Computed values

DFT-PBEsol gives Na4Ta2NbBiO12 in No. 139 an electron effective mass of 0.40 m_e.
RPBE predicts that the (100) surface plane of Ni2GeSi in No. 31 (thickness t = 3.4 Å) (remark: doubtful: it includes the strain energy of another functional's geometry) has a surface energy γ of 1.31 J/m².
DFT-PBEsol gives CdSnHg2Te4 in P4/mmm a DOS within ~0.4 eV of EF of 0.381 states/eV per atom.
DFT-r2SCAN predicts that SnGe3 in No. 156 has a formation energy from the elements of 0.06 eV per atom.
DFT-PBEsol gives the (001) surface plane of Ta2VC3 in No. 71 (thickness t = 9.2 Å) an electron work function of 4.01 eV.
HSE06@PBE gives a two-dimensional (2D) nanosheet of Hf2ZrS6 in No. 162 (2-layer-thick film) a calculated minimum direct band gap of 2.558 eV.
DFT-PBEsol gives a neutral Te vacancy (site 1 of 4) in In2Te3 in Immm (30-atom cell, In-rich) (remark: doubtful: it includes the strain energy of another functional's geometry) an energy of formation of 0.80 eV.
rev-vdW-DF2 predicts that a sheet of rhombohedral GeSe in R3m (2 layers) has a calculated Eg of 0.95 eV. In the lab, GeSe (Pnma) shows a band gap of 1.26 eV (nanostructure, 4 layers, diffuse reflectance).
HSE06@PBE gives HfGeSi4N8 in No. 82 a calculated Eg of 3.69 eV.
DFT-PBEsol gives substitutional P on the Si site (next to 4 Ge) in Si2CGe in No. 25 (6.25% P doping) an a-axis lattice constant of 3.411 Å, a length of lattice vector b of 7.094 Å, a c of 9.867 Å, an average distance from the impurity site to the 4 nearest atoms of 2.306 Å and a relative variation of the volume per atom of -0.344 %.
optB88-vdW predicts that a neutral vacant Zr site in ZrNbCN in No. 123 (biaxially strained by +3.6% in the (001) plane (ordered-cell indices), supercell of 32 atoms, chemical potentials of the pure elements) (remark: doubtful: it includes the strain energy of another functional's geometry) has an energy of formation of 4.32 eV.
DFT-PBE predicts that substitutional Mo on the Re site in Li2IrReO6 in No. 146 (1 in every 4 substituted) (remark: doubtful: it includes the strain energy of another functional's geometry) has a substitutional energy of -0.91 eV.
Stillinger-Weber (force field) predicts that Cd2Hg2ZnTe5 in No. 160 has a polycrystalline shear modulus in the Voigt-Reuss-Hill approximation of 17.45 GPa, a VRH-averaged elastic modulus E of 46.34 GPa, an elastic stiffness c11 of 73.02 GPa, an elastic stiffness c12 of 33.96 GPa, an elastic stiffness c13 of 30.13 GPa and an elastic stiffness c33 of 70.15 GPa.
DFT-PBE gives Cs3SbAsI9 in No. 156 a mixing energy relative to Cs3Sb2I9 and Cs3As2I9 in the P-3m1 structure of -1.244 meV atom⁻¹.
PBE+D4 gives the (11-20) surface of In2CTe in R3m (4.0 Å film) an ionization energy of 5.00 eV.
DFT-r2SCAN gives neutral interstitial H in TiWAl6 in No. 12 (24-atom cell, μi = μi(pure element)) (remark: doubtful: it includes the strain energy of another functional's geometry) an energy of formation of 0.64 eV.
HSE06@PBE gives a two-dimensional (2D) nanosheet of ε-gallium monoselenide (2-layer-thick film) an ionization energy of 5.82 eV. In the lab, GaSe (P-6m2) shows an ionisation energy of 5.4 eV (ultraviolet photoemission in ultrahigh vacuum).
DFT-PBEsol gives the (010) surface plane of FeNiB2 in No. 26 (thickness t = 7.8 Å) a nearest-neighbor distance averaged over all atoms of 1.906 Å, a distance between the top and bottom atomic planes of the slab of 6.644 Å and a shortest interatomic distance of 1.694 Å.
rev-vdW-DF2 gives a two-dimensional (2D) nanosheet of HfZrTiSe6 in No. 146 (1-layer slab) (remark: doubtful: the gap is so narrow that the bands may be crossed or inverted) a calculated Eg of 0.05 eV.
DFT (LDA) predicts that Ge2N2O in No. 36 has an atomic volume of 13.5 A^3/atom. Experiment gives it a volume of 13.68 Å³/atom (diffraction).
DFT-PBEsol gives the (110) surface plane of NiCuAl2 in No. 123 (thickness t = 10.2 Å) an electron work function of 4.74 eV.
WC predicts that Pt3ZnS4O2 in Amm2 (remark: doubtful: it includes the strain energy of another functional's geometry) has a formation energy from the elements of -0.54 eV per atom.
DFT-PBEsol gives KRbSn2O3 in R-3m an elastic stiffness c33 of 49.38 GPa, an elastic stiffness c44 of 14.58 GPa, a Γ-point frequency of the computational cell's topmost phonon branch of 678.4 cm^-1, a polycrystalline Poisson's ratio ν (Hill average) of 0.197, a longitudinal sound velocity vl (polycrystalline) of 3.588 km/s and an aggregate shear-wave velocity VS of 2.204 km/s.
MACE-MPA-0 (machine-learned potential) gives CoCuSn2 in No. 164 an atomic volume of 18.0 A^3/atom.
DFT-PBEsol predicts that the (010) surface of RuWO5 in Amm2 (5.9 Å film) has a nearest-neighbor distance averaged over all atoms of 1.869 Å, a distance between the top and bottom atomic planes of the slab of 4.828 Å and a shortest interatomic distance of 1.817 Å.
LDA (VWN) gives the (100) surface plane of Lu2Pd2In in No. 127 (thickness t = 11.3 Å) (remark: doubtful: it includes the strain energy of another functional's geometry) a surface energy γ of 1.58 J/m².
HSE06@PBE predicts that the (001) surface plane of anticotunnite disodium sulfide (thickness t = 12.5 Å) has an ionization energy of 4.66 eV.
PET-OMAD-S (machine-learned potential) predicts that substitutional In on the Sn site in SnGe6C in No. 156 (1 in every 4 substituted) has a substitutional energy of -0.02 eV.
DFT-r2SCAN predicts that the (100) surface of GaAl4As5 in I-4 (13.5 Å film) (remark: doubtful: it includes the strain energy of another functional's geometry) has a surface energy γ of 1.47 J/m².
DFT-PBEsol predicts that NaAgO2 in No. 12 has a shortest interatomic distance of 2.002 Å.
DFT-PBEsol predicts that a neutral vacant Zr site in a sheet of zirconium chloronitride (supercell of 24 atoms) (remark: doubtful) has a total spin moment per cell of 2 μB.
DFT-PBE gives the (110) surface plane of bct indium metal (thickness t = 12.2 Å) a calculated Eg of 0.00 eV. Measurements on bulk In (I4/mmm) find a band gap of 0 eV (a metal, no gap).